| Formula | Symmetry | Case | measured | Theory | Remark | Result |
|---|---|---|---|---|---|---|
| Cd2ZnSe3 | P3m1 | - | - | DFT-PBEsol | - | elastic stiffness coefficient c<sub>33</sub> 96.09 GPa; elastic stiffness coefficient c<sub>44</sub> 15.79 GPa; Voigt-Reuss-Hill Poisson ratio ν<sub>VRH</sub> 0.352; isotropic aggregate V<sub>P</sub> 3.782 km s⁻¹; aggregate shear-wave velocity V<sub>S</sub> 1.806 km s⁻¹; Debye characteristic temperature from elastic data 203.5 K |
| M'-LuTaO4 | P2/c | - | - | DFT-PBEsol | - | direction-averaged hole mass m<sub>h</sub> (harmonic mean) 1.901 m₀ |
| Al8P7As | R3m | +1.5% biaxial strain in the (0001) plane, other dimensions held | - | DFT-PBE | - | effective mass of electrons 0.34 m₀ |
| CdSnS2 | P4mm | - | - | DFT (LDA) | - | lowest zone-center optical phonon frequency (negative if imaginary) -106.0 cm-1 |
| TaNbRu<sub>2</sub> | #123 | (001) biaxial strain, ε = +1.6% | - | rev-vdW-DF2 | - | D(E) averaged from about 0.2 eV below to about 0.2 eV above E<sub>F</sub> 0.914 states/eV per atom; average electron speed at the Fermi level 3.643 10⁵ m/s |
| In<sub>2</sub>GaP<sub>2</sub>Sb | #156 | - | - | PET-OMAD-S (machine-learned potential) | - | V/N 26.3 Å³ per atom |
| RbBiO2 | C2/c | - | - | AM05 | without LO-TO splitting | highest-frequency Γ mode without LO–TO splitting 509 cm-1 |
| Bi<sub>2</sub>Al<sub>4</sub>O<sub>9</sub> | #55 | biaxially strained by +2% in the (001) plane, cell otherwise fixed | - | DFT-PBEsol | - | average in-plane stress (tensile positive) 4.902 GPa |
| β-quartz silica | - | (10-10) biaxial strain, ε = -1% | unstrained SiO2 (P42/mnm): optical gap 8.75 eV (single crystal, 290 K, optical absorption threshold) | DFT-r2SCAN | - | calculated minimum direct band gap 6.539 eV |
| iron | #225 | - | Fe (bcc, Im-3m): Young's modulus 211.4 GPa; Fe (α, Im-3m): shear modulus 82 GPa (293 K) | DFT-PBEsol | doubtful | D(E) averaged from about 0.2 eV below to about 0.2 eV above E<sub>F</sub> 1.635 states/eV per atom; average electron speed at the Fermi level 3.698 10⁵ m/s; Hill shear modulus 191.4 GPa; Young's modulus (Voigt–Reuss–Hill average) 478.3 GPa; elastic stiffness coefficient c<sub>11</sub> 470.9 GPa; elastic stiffness coefficient c<sub>12</sub> 242.0 GPa |
| Sc<sub>2</sub>Mn<sub>12</sub>P<sub>7</sub> | #174 | - | - | DFT-PBE | - | maximum spin magnetic moment on a single atom 2.410 μB |
| YGa<sub>2</sub>InN<sub>4</sub> | #10 | - | - | DFT-r2SCAN | - | V/N 11.5 Å³ per atom |
| Nb<sub>2</sub>TiWO<sub>8</sub> | #8 | - | - | PET-OMat-S (machine-learned potential) | doubtful: it relaxed to a cell whose proportions differ from the given one's by over 8%; without LO-TO splitting | highest-frequency Γ mode without LO–TO splitting 837 cm-1 |
| GeSiO<sub>4</sub> | #65 | (001) biaxial strain, ε = -1.5% | - | PBE0@PBE | - | calculated energy band gap 5.49 eV |
| Ru4Rh2CoNiAl8 | Cmmm | - | - | DFT-PBEsol | - | V/N 12.8 Å³ per atom |
| PtCuAl<sub>4</sub> | #123 | - | - | SevenNet-l3i5 (machine-learned potential) | without LO-TO splitting | highest-frequency Γ mode without LO–TO splitting 343 cm-1 |
| HfTi3O8 | Cm | - | - | GFN1-xTB (tight binding) | doubtful | effective mass of electrons 3.03 m₀ |
| Cs<sub>2</sub>CuAsBr<sub>6</sub> | #123 | - | - | DFT-PBEsol | - | unit-cell edge length a 5.251 angstrom; lattice parameter c 10.76 angstrom; volumetric mass density 4.946 g cm⁻³; mean NN distance 2.832 angstrom; minimum first-shell coordination distance d<sub>min</sub> of As 2.625 angstrom; distance from As to its farthest first-shell neighbor 2.652 angstrom |
| InGaN<sub>2</sub> | #160 | biaxially strained by -3.6% in the (0001) plane, cell otherwise fixed | - | DFT-PBE | doubtful: the gap is so narrow that the bands may be inverted | effective mass of electrons 0.04 m₀ |
| rocksalt barium selenide | #225 | uniaxially strained by +2.4% along [111] | unstrained BaSe (B1, Fm-3m): density 5.02 g/cm³; unstrained BaSe (NaCl type, Fm-3m): a = 6.593 Å (298 K) | DFT-PBEsol | - | unit-cell edge length a 6.568 angstrom; volumetric mass density 5.074 g cm⁻³; mean NN distance 3.284 angstrom; minimum first-shell coordination distance d<sub>min</sub> of Ba 3.284 angstrom; distance from Ba to its farthest first-shell neighbor 3.284 angstrom; average transverse strain -0.772 % |
| SrCaZrTiO<sub>6</sub> | #112 | uniaxially strained by +1% along [001] | - | r2SCAN+D3(BJ)-ATM | doubtful | effective mass of electrons 1.29 m₀ |
| Ge<sub>3</sub>Si<sub>2</sub>C<sub>3</sub> | #6 | - | - | DFT-PBEsol | - | V/N 13.8 Å³ per atom |
| Pb<sub>2</sub>SnTiO<sub>6</sub> | #99 | (001) biaxial strain, ε = -2% | - | HSEsol | - | calculated minimum direct band gap 3.289 eV |
| Ru<sub>2</sub>PtPd<sub>2</sub>Ni<sub>3</sub> | #25 | - | - | PET-OMat-S (machine-learned potential) | - | V/N 13.4 Å³ per atom |